Simulation summary

AgCo2Cl6 (P21/m) by r²SCAN+U => largest atomic moment 2.68 μB, magnetisation 0.00 T, lead of parallel spins over the best other order -2 meV per magnetic atom
Li4(PO4)F (P21) by HSE06 hybrid DFT => calculated least direct gap 8.27 eV
NaCuFe₂Se₃S (Cm, #8) by r2SCAN meta-GGA => net moment 0.00 μB per atom
K₃BiO₄ (Pmn2₁, #31) by DFT (PBE) => volume 24.0 Å³ per atom [measured: K3BiO4 (P-1): volume 18.71 Å³/atom (diffraction)]
beta1-K₂UF₆ by r2SCAN meta-GGA => largest atomic moment 1.70 μB, magnetisation 0.00 T, lead of parallel spins over the best other order -4 meV per magnetic atom
Na₂CdO₂ (Pbcn, #60) by HSE06 hybrid DFT => net moment 0.00 μB per atom
RbBF₄ (I4₁/amd, #141) by r2SCAN meta-GGA => energy above competing phases -295 meV/atom
SrYbAg2Sb2 (P3m1), no spin by r2SCAN meta-GGA => density 7.49 g/cm³, cohesive energy 3.26 eV/atom, states at Fermi level 0.17 per eV per atom